Computed values

1. barium zirconium titanium oxide (Ba$_{3}$ZrTi$_{2}$O$_{9}$) (Cmm2), (100) biaxial strain, ε = +0.8%: GGA-PBEsol volume 14 Å³ per atom
2. HfTaSe4 (C2/m), -3% biaxial strain in the (001) plane: PBE+D3(BJ) volume 21 Å³ per atom
3. α-lead difluoride: optB88-vdW volume 16 Å³ per atom [measured: volume 16.01 Å³/atom (diffraction)]
4. Na6MnO5 (I4mm): PBE+U volume 13 Å³ per atom